Measurements on Ag8SiS6 (Pna21) find a volume of 19.59 Å³/atom (diffraction). According to r2SCAN+D4, orthorhombic Ag8SiS6 (remark: it relaxed far from the starting structure) has a volume per atom of 19 Å³ per atom. Measurements on LaSbS2Br2 (P21/c) find a volume of 28.48 Å³/atom (diffraction). According to B3LYP, monoclinic LaSbS2Br2 (P21/c, #14) (remark: it relaxed far from the starting structure) has a volume per atom of 35 Å³ per atom. According to B3LYP, Re2C (P63/mmc) has a volume per atom of 12 Å³ per atom. According to DFT-PBE, orthorhombic LaNiC2 (Amm2, #38) has a volume per atom of 14 Å³ per atom. Measurements on TiCl4 (P21/c) find a volume of 29.62 Å³/atom (150 K, diffraction). At the optB86b-vdW level, monoclinic TiCl4 (P21/c, #14) shows a volume per atom of 29 Å³ per atom. In the lab, Tl2Te (C2/c) shows a volume of 32.68 Å³/atom (293 K, diffraction). At the OFR2 level, Tl2Te (C2/c) shows a volume per atom of 33 Å³ per atom. In the lab, BeSiN2 (Pna21) shows a volume of 8.36 Å³/atom (diffraction). At the MS2 level, wurtzite-derived BeSiN2 shows a volume per atom of 8 Å³ per atom. As measured, ZrB2 (P6/mmm) has a volume of 10.18 Å³/atom (diffraction). According to DFT-PBE, AlB2-type ZrB2 (P6/mmm, #191) has a volume per atom of 10 Å³ per atom. Experimentally, NiWO4 (P2/c) has a volume of 10.65 Å³/atom (diffraction). According to DFT-PBE, NiWO4 (P2/c) has a volume per atom of 11 Å³ per atom. At the vdW-DF3-opt2 level, monoclinic K3YF6 shows a volume per atom of 18 Å³ per atom. When Rb2AgVS4 (Fddd) is measured, the volume is 28.16 Å³/atom (diffraction). According to vdW-DF3-opt2, orthorhombic Rb2AgVS4 (Fddd, #70) has a volume per atom of 27 Å³ per atom. In the lab, Ag3VO4 (C2/c) shows a volume of 14.55 Å³/atom (153 K, diffraction). At the vdW-DF-cx level, monoclinic Ag3VO4 (C2/c, #15) shows a volume per atom of 14 Å³ per atom. At the rVV10 level, monoclinic Zn2P2S6 (C2/m, #12) shows a volume per atom of 20 Å³ per atom. In the lab, BiOBr (P4/nmm) shows a volume of 20.64 Å³/atom (diffraction). At the optB86b-vdW level, tetragonal BiOBr (P4/nmm, #129) shows a volume per atom of 21 Å³ per atom. Experimentally, MnPt (P4/mmm) has a volume of 14.66 Å³/atom (diffraction). According to AM05, CuAu-I-type MnPt has a volume per atom of 14 Å³ per atom. As measured, TiMn2 (P63/mmc) has a volume of 13.27 Å³/atom (diffraction). At the PBE0 level, hexagonal TiMn2 (P63/mmc, #194) shows a volume per atom of 17 Å³ per atom. As measured, CoSi2 (Fm-3m) has a volume of 12.87 Å³/atom (diffraction). According to optB86b-vdW, fluorite-type CoSi2 (Fm-3m, #225) has a volume per atom of 13 Å³ per atom. Experimentally, Cr5Si3 (I4/mcm) has a volume of 12.18 Å³/atom (diffraction). According to r2SCAN-L, D8m Cr5Si3 has a volume per atom of 12 Å³ per atom. Experiment gives ZnWO4 (P2/c) a volume of 11.03 Å³/atom (diffraction). According to DFT (LDA), ZnWO4 (P2/c) has a volume per atom of 11 Å³ per atom. As measured, Na2Mg(CO3)2 (R-3) has a volume of 10.54 Å³/atom (diffraction). At the rev-vdW-DF2 level, Na2Mg(CO3)2 (R-3) shows a volume per atom of 11 Å³ per atom. Measurements on CuWO4 (P-1) find a volume of 11.02 Å³/atom (diffraction). At the revPBE+D3 level, triclinic CuWO4 (P-1) shows a volume per atom of 11 Å³ per atom. At the rVV10 level, orthorhombic EuCdGeS4 (Ama2, #40) shows a volume per atom of 24 Å³ per atom. In the lab, YTiO3 (Pnma) shows a volume of 11.47 Å³/atom (127 K, diffraction). According to r2SCANh, perovskite YTiO3 (Pnma) has a volume per atom of 11 Å³ per atom. When NaMnF3 (Pnma) is measured, the volume is 12.76 Å³/atom (diffraction). At the optB86b-vdW level, orthorhombic perovskite NaMnF3 shows a volume per atom of 13 Å³ per atom. Experimentally, RuP4 (P-1) has a volume of 15.44 Å³/atom (diffraction). According to LAK, triclinic RuP4 has a volume per atom of 16 Å³ per atom. In experiments on CsNbB2O6 (Pmn21), the volume is 14.58 Å³/atom (diffraction). At the MS2 level, orthorhombic CsNbB2O6 (Pmn21, #31) shows a volume per atom of 15 Å³ per atom. Measurements on LaVO4 (P21/c) find a volume of 13.91 Å³/atom (diffraction). According to vdW-DF-cx, m-LaVO4 has a volume per atom of 14 Å³ per atom. Experimentally, PbWO4 (I41/a) has a volume of 14.99 Å³/atom (290 K, diffraction). At the SCAN level, scheelite-type PbWO4 shows a volume per atom of 15 Å³ per atom. At the LAK level, cubic PrRu4P12 (Im-3, #204) shows a volume per atom of 16 Å³ per atom. In experiments on WSi2 (I4/mmm), the volume is 13.48 Å³/atom (diffraction). According to DFT (r2SCAN), tetragonal WSi2 (I4/mmm) has a volume per atom of 13 Å³ per atom. When Cs2CdGe3S8 (P212121) is measured, the volume is 28.32 Å³/atom (293 K, diffraction). At the hybrid DFT (HSE06) level, orthorhombic Cs2CdGe3S8 (P212121, #19) shows a volume per atom of 32 Å³ per atom. In the lab, Ba(IO3)2·H2O (C2/c) shows a volume of 14.91 Å³/atom (diffraction). According to MS2, Ba(IO3)2·H2O (C2/c) has a volume per atom of 15 Å³ per atom.